PBEsol run on TiSi2-type titanium digermanide finished: volume = 15.5 Å³/atom; vs observed: volume = 15.97 Å³/atom (diffraction)
rev-vdW-DF2 run on Sc6Se2Te7 (C2/m) (remark: doubtful) finished: mean electron mass = 0.49 m_e
PBE run on TaNbO5 (#11), -0.8% isotropic strain within the (001) plane finished: lattice constant a = 3.918 Å, lattice constant b = 3.825 Å, lattice constant c = 13.16 Å, density = 5.960 g/cm³, mean distance to the nearest neighbour = 1.892 Å, shortest distance from Nb to its first shell of neighbours = 1.799 Å
PET-OMAD-S (machine-learned potential) run on ordered Ga3.5Al0.5NAs3 (#146) finished: bulk modulus = 76 GPa
r2SCAN run on GaAl2B3N6 (#156), applied [11-20]–[1-100] shear of +1.5% finished: hole mass (harmonic mean over directions) = 0.728 m_e, energy relative to the unstrained cell = 0.699 meV/atom, shear stress = 1.789 GPa
PET-MAD-S 1.6 (machine-learned potential) run on Sc2Hf3C4P (#160) finished: volume = 13.6 Å³/atom
PET-OMAD-S (machine-learned potential) run on Ta2MoVC4 (#166), +1.5% isotropic strain within the (0001) plane finished: energy relative to the unstrained cell = 6.889 meV/atom, mean in-plane stress, positive in tension = 7.131 GPa
EAM (force field) run on NiAu (C2/m) finished: volume = 14.0 Å³/atom
PBE+U run on Gd2Cu9Mn3P7 (Pm) finished: energy of formation = -0.44 eV/atom
PBE run on CoP (cobalt monophosphide) (#62) finished: density of states within about 0.2 eV of the Fermi level = 0.518 states/eV per atom
PBEsol run on Zr7P4O8 (#2) finished: hole mass (harmonic mean over directions) = 0.972 m_e
LDA run on ordered Sn0.375Ge0.375Si0.25 (#156) finished: density of states within about 0.2 eV of the Fermi level = 0.082 states/eV per atom